First-principles data

crystal, space group, method, remark, E_f [eV atom⁻¹], experiment
delafossite PdCrO2, -, rev-vdW-DF2, -, -1.5, -
GdAgGe, #189, r2SCAN+D4, -, -0.7, -
half-Heusler TiPtSn, #216, r2SCAN+D4, -, -0.9, -
CdCl2-type NiI2, R-3m, revPBE, it relaxed far from the starting structure, -0.1, "formation enthalpy = -96.42 kJ/mol (298.15 K, value selected in a critical review of measurements)"
monoclinic thallium gallium diselenide, -, r2SCAN0, -, -0.8, -
CrF3 (chromium(III) fluoride), #167, r2SCAN0, -, -3.3, formation enthalpy = -265.2 kcal/mol (298 K)
AuCu3-type YbIn3, -, r2SCAN+D3, -, -0.5, -
alpha-cesium chloride, #221, vdW-DF3-opt2, -, -2.2, formation enthalpy = -442.8 kJ/mol (298 K)
Nd10OSe14, #142, revPBE+D3, -, -2.1, -
D022 TiAl3, I4/mmm, PBE0, -, -0.5, formation enthalpy = -142.3 kJ/mol (γ)
alpha-lithium orthoborate, -, revPBE+D3, -, -2.3, -
Tl3CuNb2Se12, #14, r²SCAN, -, -0.5, -
ZrGeO4 (zirconium germanate), #88, r2SCAN+D3, -, -2.8, -
Cs3Bi2I6Cl3, #164, DFT-LDA, -, -1.2, -
rhombohedral titanium trifluoride, -, BLYP, -, -3.5, formation enthalpy = -3.7195 eV/atom (298.15 K)
MoF5 (molybdenum pentafluoride), #12, vdW-DF-cx, -, -2.5, formation enthalpy = -1385 kJ/mol
tetragonal ADA (ammonium dihydrogen arsenate), -, B3LYP, -, -0.9, formation enthalpy = -1052 kJ/mol (298 K)
rutile osmium dioxide, -, r²SCAN, -, -1.0, "formation enthalpy = -295 kJ/mol (tetragonal, 298 K)"
CsSnI3 (cesium tin iodide), #62, "HSE06, corrected for spin-orbit coupling", it relaxed far from the starting structure, -1.0, -
L12 ErPt3, -, AM05, -, -1.0, "formation enthalpy = -370 kJ/mol, or -0.97 eV per atom (give or take 0.019, by direct synthesis calorimetry)"
K2CrO4, Pnma, HSE, -, -1.9, formation enthalpy = -333.4 kcal/mol (291 K)
omeiite (OsAs2), -, MS2, -, -0.3, -
TiN (titanium nitride), -, LAK, -, -1.8, "formation enthalpy = -338.1 kJ/mol (cubic, 298 K)"
ferruccite (sodium tetrafluoroborate), -, RPBE, -, -2.9, formation enthalpy = -1844.7 kJ/mol (298 K)
chalcopyrite silver aluminum selenide, -, r2SCAN+rVV10, -, -0.7, -
vulcanite copper monotelluride, #59, SCAN, -, -0.1, "formation enthalpy = -23.6 kJ/mol (powder, 298 K, emf)"
rhombohedral cesium germanium iodide, -, BEEF-vdW, -, -0.9, -
ScSI, #59, r²SCAN, -, -1.9, -
Cs2Cd3Te4, #72, B3LYP, -, -0.9, -
L21 Co2MnGe, -, r2SCAN0, -, -0.2, "formation enthalpy = -126.4 kJ/mol (powder, 298 K, high-temperature direct synthesis calorimetry)"
SmBiW2O9, Pnma, vdW-DF-cx, -, -2.4, -
In2Te3, Imm2, r2SCAN+D3, -, -0.4, In2Te3 (F-43m): formation enthalpy = -0.3974 eV/atom